Calculated properties

[r2SCAN] TlNO2 (P3121), +1.2% biaxial strain in the (0001) plane: CBM effective mass = 1.13 m_e
[PBEsol] Ga7P6Sb (R3m): E_f = -0.32 eV/atom
[PBEsol] Pt7Hf (I4/mmm): E_f = -0.57 eV/atom
[SevenNet-0 (machine-learned potential)] InKCs2Cl4 (Cm): lowest optical phonon frequency at Γ (imaginary shown as negative) = 23.38 1/cm
[r2SCAN+D3(BJ)] C18H10Cl2O2S2 (P-1), +1.5% uniaxial strain along [100]: atomic volume = 11.1 A^3/atom; vs experiment: unstrained C18H10Cl2O2S2 (P-1): volume 11.20 Å³/atom (130 K, diffraction)
[HSE06] CsCdBiBr6 (P-31c): theoretical minimum direct band gap = 4.553 eV
[LDA] HfZnN2 (I4_1/amd): atomic volume = 10.8 A^3/atom
[r2SCAN] Pb2BiTaO6 (P4/mmm), at 2 GPa: atomic volume = 15.0 A^3/atom
[r2SCAN] Al2In4NAs5 (P3m1): G_H = 31.49 GPa, Hill-averaged Young's modulus = 81.87 GPa, elastic stiffness coefficient c11 = 109.2 GPa, elastic stiffness coefficient c12 = 48.73 GPa, elastic stiffness coefficient c13 = 38.75 GPa, elastic stiffness coefficient c33 = 145.8 GPa
[HISS] Ag2Co5Ir (Amm2), +0.5% uniaxial strain along [001]: density of states within about 0.2 eV of the Fermi energy = 0.312 states/eV per atom, DOS spin polarization near E_F = -39.72 %, largest atomic spin magnetic moment = 2.099 μ_B
[r2SCAN] Ti4C3Sn (R-3m), on the lattice of Ti4C3Bi: density of states within about 0.2 eV of the Fermi energy = 0.421 states/eV per atom
[HSE06] Al2Cu2AgRh3 (Pmmm), +1.6% uniaxial strain along [010]: theoretical E_g = 0.00 eV
[r2SCAN+D3(BJ)] SeOCl2 (Pca2_1): orientationally averaged effective hole mass (harmonic average) = 2.005 m_e
[r2SCAN+D3(BJ)] W2N3 (P63/mmc), +3.6% uniaxial strain along [0001]: mean strain normal to the load axis = -0.055 %
[r2SCAN] Ni5CoSi3 (Amm2): density of states within about 0.2 eV of the Fermi energy = 0.424 states/eV per atom
[HSE06] AlCo2Mo2 (Immm), on the lattice of Ti2Co2Al: theoretical E_g = 0.00 eV